| formula | space group | system | functional | remark | result | experiment |
|---|---|---|---|---|---|---|
| CoPt$_4$CuAl$_2$ | Amm2, #38 | - | PBEsol | - | largest atom-resolved magnetic moment 1.62 Bohr magnetons; spontaneous magnetization 0.20 T; Fermi-level spin polarization magnitude 31 %; energy gain of the FM state over the most stable alternative spin configuration 39 meV per magnetic atom | - |
| Hg incorporated into GaN | - | - | HSE06 configuration-coordinate curves (equal parabolas), with PBE+U band edges corrected to HSE06 | - | activation energy for hole capture 0.644 eV | - |
| H$_2$O | Pn$\bar{3}$m, #224 | - | r2SCAN | - | V/N 4.1 Å³ per atom | H2O (R-3): volume = 8.45 Å³/atom (diffraction) |
| TbAuGe | P63mc | (10-12) surface | learned potential, on a structure that it relaxed and DFT didn't | - | hydrogen adatom adsorption energy E$_{ad}$ predicted by an ML potential on its own relaxed structure -0.71 eV; energy of adsorption of CH$_3$ from a machine-learning force field (MLFF) at the MLFF-relaxed geometry 0.14 eV; hydrogen adsorption energy minus CH$_3$ adsorption energy, relaxed and evaluated with a machine-learning interatomic potential -0.85 eV | - |
| LaAlN$_2$ | I$\bar{4}$2d, #122 | V$_\text{N}$ (q = 0) defect, N-rich | r2SCAN | - | E$_{form}$ 4.24 eV | - |
| ZnTe, doped with 10^19.5 cm⁻³ As, grown at 1000 °C with anion share 0.35 | - | - | VASP (PBEsol) | - | common logarithm of the number of holes per cubic centimeter 19.51; acceptor ionization energy 0.0447 eV; base-10 logarithm of the compensating charge per cubic centimeter 14.57; dopant chemical potential relative to saturation -0.503 eV | - |
| A15 V3Si | Pm-3n | - | r2SCAN | the magnetic order is undecided | magnetization M 0.19 μB per atom | - |
| Ge, doped with 10^20.47 cm⁻³ Ga, grown at 900 °C with 10^0 bar of hydrogen, annealed at 725 °C | - | - | HSE (25% exact exchange in Si, 33% in Ge) defect energies in mass action | - | common logarithm of the number of holes per cubic centimeter 20.47; log10 of the solid solubility limit in atoms/cm³ 20.72 | - |
| microporous SiO$_2$ (IZA code ATO) at 335 K under a pressure of 8 bar | - | 20% Xe in Kr, emptied to 0.02 bar | VASP (PBE-D3) | - | delta loading 0.658 mmol/g | - |
| AcPdGe2 | Immm | (013) surface | r2SCAN | - | work function φ 3.18 eV | - |
| Ac2TeS2 | P-3m1 | - | r2SCAN+rVV10 | - | formation enthalpy -2.38 eV atom⁻¹ | - |
| Cs$_6$BiTe | Amm2, #38 | - | rev-vdW-DF2 | - | calculated density 3.44 g cm⁻³; energy relative to competing phases 78 meV/atom; electronic DOS g(E$_F$) 0.49 per eV per atom | - |
| Y3AsS3 | R3c | - | r2SCAN | - | calculated density 4.82 g cm⁻³; energy relative to competing phases 78 meV/atom; cohesive energy 5.60 eV atom⁻¹ | - |
| ordered Sr$_{0.5}$Ca$_{0.5}$O$_2$ | C2, #5 | - | r2SCAN | - | computed bandgap 3.70 eV | - |
| LuNi$_3$Ru$_3$P$_4$ | Pm, #6 | (100) face | PET-MAD | - | transition-state energy E$_{TS}$ for dissociative adsorption of CO (ML force field for both relaxation and energies) 1.42 eV; MLIP molecular adsorption energy of CO (MLIP-relaxed structures) -1.92 eV; CO dissociation final-state energy E$_{FS}$ (adjacent fragments, ML potential energies and geometries) 0.56 eV | - |
| CoFe$_2$AsTe$_5$ | P$\bar{1}$, #2 | - | r2SCAN+rVV10 | - | calculated density 8.06 g cm⁻³; energy relative to competing phases 42 meV/atom; cohesive energy 3.49 eV atom⁻¹; electronic DOS g(E$_F$) 0.23 per eV per atom | - |